Compound; Symmetry; Method; Atomic volume [Å^3/atom]; experiment
rhombohedral Be2Sc2C2S; R-3m, No. 166; r2SCAN meta-GGA; 11.5; -
monoclinic CrNaCl3; Cc, No. 9; r2SCAN+rVV10; 22.0; -
rhombohedral copper(III) fluoride (CuF3); R-3c, No. 167; HSE06 hybrid DFT; 11.4; -
cubic HeFe2F6; Fm-3m, No. 225; HSE06 hybrid DFT; 12.8; -
Cs2KEuF6; Fm-3m; DFT (PBE); 22.8; -
triclinic CuWO4; P-1; r2SCAN meta-GGA; 11.1; volume 11.02 Å³/atom (diffraction)
orthorhombic Fe2Sr3O6; Imm2, No. 44; r2SCAN+U; 13.7; -
cubic Tl2NaSbCl6; Fm-3m, No. 225; HSEsol; 29.0; -
orthorhombic Ti8HfC; Cmmm, No. 65; r2SCAN meta-GGA; 16.6; -
hexagonal Ga5Ba2KSi; P-6m2, No. 187; r2SCAN meta-GGA; 28.2; -
monoclinic Be2CaF6; P2, No. 3; r2SCAN meta-GGA; 11.2; -
hexagonal BaNaP; P-62m, No. 189; r2SCAN+rVV10; 28.1; volume 28.37 Å³/atom (diffraction)
monoclinic Tb2SeS3; Cc, No. 9; r2SCAN meta-GGA; 21.2; -
CaCuAs; P63/mmc; r2SCAN+rVV10; 19.6; -
monoclinic ZrCuCl6; C2, No. 5; r2SCAN+rVV10; 25.0; -
hexagonal MnYGe; P6_3/mmc, No. 194; r2SCAN meta-GGA; 20.1; MnYGe (Pnma): volume 19.69 Å³/atom (diffraction)
triclinic Pd3Mn13Ba8O40; P-1, No. 2; r2SCAN+U; 13.0; -
orthorhombic TlMn2AsTe; Cmcm, No. 63; r2SCAN+rVV10; 25.5; -
orthorhombic V2NbN; C222_1, No. 20; DFT (PBEsol); 12.2; -
hexagonal Be3Eu3AsP2; P-62m, No. 189; r2SCAN+rVV10; 18.2; -
monoclinic TcLa2O5; C2/c, No. 15; r2SCAN meta-GGA; 14.6; -
NdPt2B; P6222; DFT (PBE); 17.4; volume 16.73 Å³/atom (diffraction)
monoclinic TiLi4S4; C2, No. 5; r2SCAN+rVV10; 19.2; -
tetragonal Rh6Nb2B; P4/mmm, No. 123; r2SCAN meta-GGA; 13.9; -